First-principles data

Compound; Symmetry; System; Method; Result; measured
ordered CuIn0.5Ga0.5Te2; I-4, No. 82; biaxially strained by +2.25% in the (110) plane; r²SCAN; "elastic strain energy 8.805 meV per atom; direction-averaged in-plane stress σip (positive for tension) 2.128 GPa"; -
zinc-blende gallium arsenide; -; uniaxially strained by +3.6% along [111]; SG4; cell volume per atom 23 Å³ per atom; unstrained GaAs (F-43m): volume 22.59 Å³/atom (diffraction)